Computed values

Calculations on CuSrBaO₃ (Imm2) with DFT-PBE yield an atomic volume of 16.4 A^3/atom.
With DFT (r2SCAN), we obtain for NbTiCN (P6̄m2) an atomic volume of 12.2 A^3/atom.
Calculations on V₄TiSi₃ (I4/mcm) ((001) biaxial strain, ε = -3%) with DFT-PBE yield an atomic volume of 13.0 A^3/atom.
With PBEsol+U, we obtain for V₂PbP₄O₁₄ (P1̄) an atomic volume of 12.2 A^3/atom. Experimentally, it has a volume of 12.33 Å³/atom (diffraction).
Calculations on NaYPb2O6 (P4/mmm) with SevenNet-l3i5 (machine-learned potential) yield an atomic volume of 15.0 A^3/atom.
With MEAM (force field), we obtain for face-centered cubic copper ((001) biaxial strain, ε = +1.6%) an atomic volume of 11.9 A^3/atom. Experiment gives unstrained Cu (Fm-3m) a volume of 11.81 Å³/atom (diffraction).
Calculations on TiPrO₂S (P4/mmm) with PET-OMat-S (machine-learned potential) (remark: not the ground state) yield an atomic volume of 15.2 A^3/atom.
Calculations on LaBiAl2O6 (R32) with DFT-PBEsol yield an atomic volume of 10.8 A^3/atom.
With SevenNet-0 (machine-learned potential), we obtain for SmZnSi (P4/nmm) (-1.5% uniaxial strain along [100]) an atomic volume of 20.2 A^3/atom.
Calculations on hexagonal nickel monoselenide (P6₃/mmc) ((112̄0) biaxial strain, ε = -1%) with DFT (LDA) yield an atomic volume of 14.2 A^3/atom. In experiments on unstrained NiSe (P63/mmc), the volume is 15.55 Å³/atom (diffraction).
Calculations on WTaS₃Se (P3m1) with PBE+D3(BJ) yield an atomic volume of 18.7 A^3/atom.
With PET-MAD-S 1.6 (machine-learned potential), we obtain for ZrTaNb2N4 (P-6m2) (-3% uniaxial strain along [0001]) an atomic volume of 10.8 A^3/atom.
Calculations on SrPbSn2O6 (Amm2) (-1.5% uniaxial strain along [010]) with DFT-PBE yield an atomic volume of 13.9 A^3/atom.
Calculations on Ni₃Fe₂Mn (Pmmm) ((100) biaxial strain, ε = -3.6%) with MEAM (force field) yield an atomic volume of 11.1 A^3/atom.
With DFT-PBE, we obtain for barium monoferrite (BaFe2S4) (I4/m) (+0.8% biaxial strain in the (001) plane) an atomic volume of 22.7 A^3/atom.
Calculations on TiVMnCu (P4mm) with PET-OMat-S (machine-learned potential) yield an atomic volume of 13.1 A^3/atom.
Calculations on ZnPtTi₂ (P4/mmm) with DFT-PBEsol yield an atomic volume of 15.1 A^3/atom.
With DFT (LDA), we obtain for CaTiO3 (Amm2) an atomic volume of 11.2 A^3/atom. Experiment gives CaTiO3 (Pnma) a volume of 11.17 Å³/atom (diffraction).
With PBE+D3(BJ), we obtain for VMoS4 (P-6m2) an atomic volume of 16.9 A^3/atom.
Calculations on BiNbTa₂O₁₀ (Amm2) with PET-MAD-S 1.6 (machine-learned potential) yield an atomic volume of 17.6 A^3/atom.
With DFT-PBEsol, we obtain for Al₅Cu₂NiCo₂ (P4mm) ((001) biaxial strain, ε = +0.75%) an atomic volume of 12.1 A^3/atom.
With DFT-PBEsol, we obtain for 4H-elemental silicon an atomic volume of 20.1 A^3/atom. As measured, Si (Fd-3m) has a volume of 20.02 Å³/atom (298 K, diffraction).
Calculations on AuScGe (P6₃mc) ((112̄0) biaxial strain, ε = +1%) with DFT (r2SCAN) yield an atomic volume of 18.9 A^3/atom. In the lab, unstrained AuScGe (P63mc) shows a volume of 18.34 Å³/atom (diffraction).
With DFT (LDA), we obtain for Ta3NbO10 (Pm) an atomic volume of 16.6 A^3/atom.
With SCAN, we obtain for Sn₄Cu (Ccce) (uniaxially strained by -3% along [010]) an atomic volume of 23.4 A^3/atom.
With SevenNet-l3i5 (machine-learned potential), we obtain for PbSnO3 (R3c) an atomic volume of 14.2 A^3/atom. When PbSnO3 (Fd-3m) is measured, the volume is 15.39 Å³/atom (diffraction).
Calculations on monoclinic HfO2 (P21/c) with DFT-PBEsol yield an atomic volume of 11.3 A^3/atom. In experiments on HfO2 (P21/c), the volume is 11.53 Å³/atom (diffraction).
Calculations on Pb2SnTi3O9 (P-3m1) with DFT-PBEsol yield an atomic volume of 12.0 A^3/atom.
With PET-OMat-S (machine-learned potential), we obtain for IrPtCoAl3 (P4mm) (+0.8% uniaxial strain along [100]) an atomic volume of 13.4 A^3/atom.
With PET-MAD-S 1.6 (machine-learned potential), we obtain for Ti₄TaC₅ (I4/mmm) ((100) biaxial strain, ε = -0.8%) an atomic volume of 10.3 A^3/atom.
Calculations on ordered GaP₀.₂₅As₀.₅Sb₀.₂₅ (Pm) ((001) biaxial strain, ε = -1.2%) with GFN1-xTB (tight binding) yield an atomic volume of 24.4 A^3/atom.
Calculations on TaMg (Pm-3m) with DFT-PBE yield an atomic volume of 18.6 A^3/atom.